Computed values

Q: What does MACE-MPA-0 (machine-learned potential) give for IrPd₃ (P2₁/m) (remark: without LO-TO splitting)?
A: The highest phonon wavenumber at q = 0 (without LO–TO splitting) is 199 cm⁻¹.

Task: estimate the PBEsol result for C substituting for N (C_N) (next to 1 Ga and 3 In) in InGa₂N₃ (P6₃mc) (1 in 18) (remark: doubtful: the moment doesn't fit the electron count, so bands are partly filled on this k-mesh).
Answer: net spin magnetic moment per cell 0.751 Bohr magnetons and maximum atom-resolved spin moment 0.188 Bohr magnetons

Q: What does SevenNet-l3i5 (machine-learned potential) give for a neutral O self-interstitial (Oᵢ) in LiBSiO₄ (I-4) (35-atom cell, from the pure elements)?
A: The E_form is 2.2 eV.

Task: estimate the PBEsol result for Ge substituting for N in Si2N2O (Cmc21) (1 in 16).
Answer: net spin magnetic moment per cell 1 Bohr magnetons and maximum atom-resolved spin moment 0.347 Bohr magnetons

Q: What does PBE give for the (100) D023-ZrGa₃ surface (4.0 Å film)?
A: The mean nearest-neighbour distance is 2.619 Å, the separation of the film's two opposite outermost atomic planes is 2.885 Å and the closest atom–atom distance is 2.448 Å.

Task: estimate the LDA result for a 2D sheet of ZrTi₂SnTe₈ (P2/m) (3 layers).
Answer: density of states N(E) averaged over approximately EF ± 0.2 eV 0.485 states/eV per atom

Task: estimate the rev-vdW-DF2 result for Se substituting for Te (Se_Te) in ordered Cd₀.₅Hg₀.₅S₀.₅Te₀.₅ (R3m) (1 in 7) (remark: doubtful: it includes the strain energy of another functional's geometry).
Answer: substitutional energy -0.5 eV

Q: What does HSE06@PBE give for a 2D sheet of ordered In₀.₅Ga₀.₅S₀.₅Se₀.₅ (R3m) (2 layers)?
A: The computed band gap is 2.0 eV.

Q: What does PBE give for PbSnTe₂ (R-3m)?
A: The mean atomic volume is 35 Å^3/atom.

Task: estimate the HSE06@PBE result for the (110) surface of Lu2Si2O7 (C2/m) (10.6 Å film).
Answer: computed band gap 5.9 eV
In experiments on bulk Lu2Si2O7 (C2/m), the optical gap is 7.15 eV (10 K, exciton peak in synchrotron VUV luminescence excitation).

Task: estimate the LDA result for a 2D sheet of ZrSnS₄ (C2/m) (1 layer) (remark: doubtful: the gap is so narrow that the bands may be crossed or inverted).
Answer: computed minimum direct band gap 0.705 eV

Q: What does PBEsol give for TiGe₂O₆ (C2)?
A: The computed band gap is 4.0 eV.